| Compound | Symmetry | Case | Theory | Remark | Result | experiment |
|---|---|---|---|---|---|---|
| Ca-Mg-Bi compound CaMg<sub>2</sub>Bi<sub>2</sub> | P-3m1, No. 164 | - | HSE06 | - | calculated band gap 1.0 eV | - |
| scheelite-type MoPbO<sub>4</sub> | - | - | revTPSS | - | volume 15 Å³/atom | volume 14.88 Å³/atom (diffraction) |
| LiH (lithium hydride) | Fm-3m, No. 225 | - | BLYP | - | calculated least direct gap 3.44 eV | - |
| HgIn<sub>2</sub>Te<sub>4</sub> (mercury indium telluride) | I-42m, No. 121 | - | revTPSS | - | lattice constant a 6.235 Å; lattice constant c 12.727 Å | a = 6.186, c = 12.37 Å (defect stannite) |
| alpha-As<sub>2</sub>Te<sub>3</sub> | - | - | r2SCAN+D3 | - | bulk modulus 26 GPa | bulk modulus 24 GPa (powder, high-pressure X-ray diffraction) |
| alpha-Cr<sub>2</sub>O<sub>3</sub> | - | - | PBEsol+U | on the crystal relaxed again in that | static dielectric constant 11 | static permittivity 11.9 |
| Be<sub>4</sub>B (beryllium boride) | P4/nmm, No. 129 | - | r²SCAN | - | elastic constant C33 322 GPa; elastic constant C44 181 GPa; elastic constant C66 115 GPa | - |
| CeTe<sub>3</sub> (cerium telluride) | Cmcm, No. 63 | - | PBE+D3 | - | formation energy -1.0 eV/atom | - |
| pyrite-type OsS<sub>2</sub> | - | - | r2SCAN+rVV10 | - | volume 15 Å³/atom | volume 14.79 Å³/atom (diffraction) |
| hP12-WB<sub>2</sub> | P6<sub>3</sub>/mmc, No. 194 | - | r2SCAN0 | - | bulk modulus 358 GPa | bulk modulus 349 GPa (powder, ultrasonic) |
| NiTa<sub>2</sub>O<sub>6</sub> (nickel tantalum oxide) | P4<sub>2</sub>/mnm, No. 136 | - | BLYP | - | formation energy -2.5 eV/atom | - |
| Na2Zn3(SeO3)4 | C2/c | - | PBEsol | - | volume 14 Å³/atom | volume 14.16 Å³/atom (293 K, diffraction) |
| Hg<sub>3</sub>AsS<sub>4</sub>Cl | P6<sub>3</sub>mc, No. 186 | - | PBE+D3 | - | calculated band gap 1.4 eV | optical gap 2.41 eV (taken as an indirect gap, at room temperature, from a Tauc plot of absorption, on a single crystal) |
| delafossite FeCuO<sub>2</sub> | - | - | r²SCAN | - | cohesive energy 4.78 eV per atom | - |
| La<sub>3</sub>LuSe<sub>6</sub> (lanthanum lutetium selenide) | Pnnm, No. 58 | - | r²SCAN | - | volume 27 Å³/atom | volume 26.68 Å³/atom (193 K, diffraction) |
| olivine Cd<sub>2</sub>GeO<sub>4</sub> | - | - | HSEsol | - | formation energy -1.5 eV/atom | - |
| delafossite GaAgO<sub>2</sub> | R-3m, No. 166 | - | LDA | - | formation energy -1.5 eV/atom | - |
| Al<sub>2</sub>Mg<sub>3</sub>Si<sub>3</sub>O<sub>12</sub> | Ia-3d, No. 230 | - | LDA | - | calculated least direct gap 5.39 eV | band gap 8.7 eV (pyrope, 300 K, normal-incidence specular reflectance) |
| Tl<sub>3</sub>AsSe<sub>3</sub> | R3m, No. 160 | - | revPBE+D3 | - | elastic constant C33 35.5 GPa; elastic constant C44 8.9 GPa; elastic constant C66 11.5 GPa | C33 37.2 GPa (acoustic velocity), C44 8.15 GPa (acoustic velocity) |
| tetragonal WSrO<sub>4</sub> | - | - | PBE | - | lattice constant a 5.488 Å; lattice constant c 12.125 Å | a = 5.411, c = 11.924 Å (tetragonal) |
| Mn<sub>2</sub>ZnAs<sub>2</sub> (manganese zinc arsenide) | P-3m1, No. 164 | - | revPBE | - | formation energy -0.1 eV/atom | - |
| α-Zr | P63/mmc | - | vdW-DF3-opt2 | - | isotropic shear modulus 32.4 GPa; isotropic Young's modulus 87.7 GPa; isotropic Poisson's ratio 0.352; elastic constant C11 148 GPa; elastic constant C12 68.5 GPa; elastic constant C13 71.5 GPa | shear modulus 35.8 GPa (polycrystal), Young's modulus 96 GPa (hcp), Poisson's ratio 0.34 (polycrystal, 295 K), C11 143.4 GPa (single crystal, ultrasonic), C12 74 GPa (hexagonal, single crystal, 298 K), C13 64.8 GPa (α, single crystal, 73 K) |
| CrP<sub>4</sub> (chromium phosphide) | C2/c, No. 15 | - | PBE+U | - | longitudinal speed of sound 7.31 km/s; transverse speed of sound 4.50 km/s; Debye temperature 568 K | - |
| CsCeCdSe<sub>3</sub> (cesium cerium cadmium selenide) | Cmcm, No. 63 | - | BEEF-vdW | - | spin moment of Ce 1.03 μB | - |
| FeK<sub>2</sub>Ge<sub>3</sub>Se<sub>8</sub> | P2<sub>1</sub>, No. 4 | - | HSEsol | - | spin moment of Fe 3.45 μB | - |
| Nb<sub>2</sub>CAs MAX phase | - | - | OFR2 | - | bulk modulus 218 GPa | bulk modulus 224 GPa (295 K, synchrotron X-ray diffraction in a diamond anvil cell to 41 GPa) |
| tetragonal InAgS<sub>2</sub> | - | geometry: r2SCAN | HISS | - | calculated least direct gap 1.94 eV | band gap 1.87 eV (chalcopyrite, direct) |
| rhombohedral SbI3 | R-3 | - | vdW-DF3-opt2 | - | formation energy -0.3 eV/atom | formation enthalpy -100.4 kJ/mol (hexagonal, 298 K) |
| YCl3 | C2/m | - | revPBE | it relaxed far from the starting structure | lattice constant a 7.086 Å; lattice constant b 12.272 Å; lattice constant c 8.353 Å; cell angle β 106.83 degrees | a = 6.92, b = 11.94, c = 6.44 Å (diffraction, on the paper's own axes) |
| kesterite-type SnZnCu<sub>2</sub>S<sub>4</sub> | - | geometry: r2SCAN | HSE06 with spin-orbit coupling | - | calculated band gap 1.3 eV | - |
| ZB GaAs | - | - | r2SCAN+rVV10 | - | TO phonon at Γ 269 cm⁻¹ | zone-centre TO phonon 8.06 THz (cubic) |
| C15 Zn<sub>2</sub>Zr | Fd-3m, No. 227 | - | r2SCAN+rVV10 | - | longitudinal speed of sound 5.39 km/s; transverse speed of sound 3.17 km/s; Debye temperature 412 K | Debye temperature 327 K (cubic Laves phase, MgCu2 type, polycrystal, calorimetric, at 0 K, zero field) |